Calculated properties

When SbGa2NAs2 in Imm2, orthorhombic is calculated with mBEEF, the energy of formation is 0.1 eV/atom.
When MnFeIr2Co2In2 in I222 is calculated with r2SCAN, the density of states within about 0.4 eV of the Fermi level is 0.548 states/eV per atom, the spin polarisation near the Fermi level is -15.13 %, the largest spin moment on one atom is 3.628 μB and the energy relative to the P-4m2 order with 100% unlike pairs is 33.97 meV/atom.
We ran rVV10 on C18H10Cl2P2O4 in P21/c, monoclinic and found that its calculated band gap is 0.0 eV.
We ran PET-OMat-S (machine-learned potential) on K2ZnCdAs2 in P-4m2, tetragonal and found that its bulk modulus is 24 GPa.
We ran PET-OMat-S (machine-learned potential) on Pb2CdSnTe4 in P-1, triclinic and found that its volume is 33 Å³/atom.
We ran r2SCAN on R-niobium(V) oxide and found that its hole mass (harmonic mean over directions) is 1.929 m_e.
We ran r2SCAN on W3NbAl2N2 in P3m1 (on the lattice of Ti3NbAl2N2) and found that its reflectance at 589 nm is 55.13 %, its refractive index at 589 nm is 2.692, its extinction coefficient at 589 nm is 3.220, its refractive index at 193 nm is 2.369 and its extinction coefficient at 193 nm is 2.268.
When Ta3Ru2 in R-3m, rhombohedral is calculated with HSE06 (remark: doubtful: it includes the strain energy of another functional's geometry), the energy of formation is 0.1 eV/atom.
We ran TM on Hf4Ag3AuCu16 in P-43m, cubic and found that its density of states within about 0.4 eV of the Fermi level is 0.441 states/eV per atom.
When PbHg5S2Te4 in P3m1 is calculated with r2SCAN, the volume is 34 Å³/atom.
When TiAl4 in I4/m, tetragonal is calculated with r2SCAN, the density is 3.259 g/cm³, the mean distance to the nearest neighbour is 2.740 Å, the lattice constant a is 6.452 Å, the lattice constant c is 3.813 Å and the mean distance from the Ti site to its 12 nearest neighbours is 2.811 Å.
When MgCdHg2Se4 in P3m1, trigonal (P3m1 ordering, 30% unlike pairs) is calculated with SCAN (remark: doubtful: it includes the strain energy of another functional's geometry), the energy relative to the P3m1 order with 20% unlike pairs is 2.065 meV/atom.
When Ba4YBiO8 in Cmmm, orthorhombic is calculated with LDA (remark: doubtful: it includes the strain energy of another functional's geometry), the energy of formation is -2.8 eV/atom.
We ran r²SCAN+rVV10 on C14H8Se2 in Pbca (at 1 GPa) and found that its volume is 11 Å³/atom. When C14H8Se2 (Pbca) at ambient pressure is measured, the volume is 11.95 Å³/atom (293 K, diffraction).
When Cs5KP2 in P-6m2, hexagonal is calculated with r2SCAN (remark: doubtful: the gap is so narrow that the bands may be crossed or inverted), the calculated smallest direct gap is 0.485 eV.
When 2H-BaNiO3 in P63/mmc (-1% biaxial strain in the (11-20) plane) is calculated with PBEsol, the calculated band gap is 1.0 eV.
We ran SevenNet-0 (machine-learned potential) on BeCu2PbTe4 in Fmm2, orthorhombic and found that its energy relative to the I-4 order is -1.389 meV/atom.
When CsErCdTe3 in Cmcm, orthorhombic (+0.75% uniaxial deformation along [001]) is calculated with SevenNet-l3i5 (machine-learned potential), the energy relative to the unstrained cell is 0.243 meV/atom and the uniaxial stress, positive in tension is 0.267 GPa.
When MoMnFeGa in F-43m, cubic is calculated with HSE06, the energy of formation is 0.6 eV/atom.
When tantala (Ta2O5) in Pmmn, orthorhombic (+1% strain along [100], no Poisson relaxation) is calculated with HSE06, the calculated band gap is 3.5 eV. Measurements on Ta2O5 (phase not stated) find a band gap of 4.0 eV (n-type).
We ran PBEsol on Sr3ZnO4 in Pm-3m and found that its bulk modulus is 101 GPa.
We ran PBEsol on MnGe3Te4 in R-3m, rhombohedral and found that its largest spin moment on one atom is 4.094 μB.
We ran r2SCAN on Pd9CuSn2 in P4/mmm (+2% uniaxial strain along [110]) and found that its density of states within about 0.4 eV of the Fermi level is 0.731 states/eV per atom, its energy relative to the unstrained cell is 1.552 meV/atom and its uniaxial stress, positive in tension is 1.753 GPa.
When ScHf2TaC4 in P2/m, monoclinic is calculated with r2SCAN, the volume is 12 Å³/atom.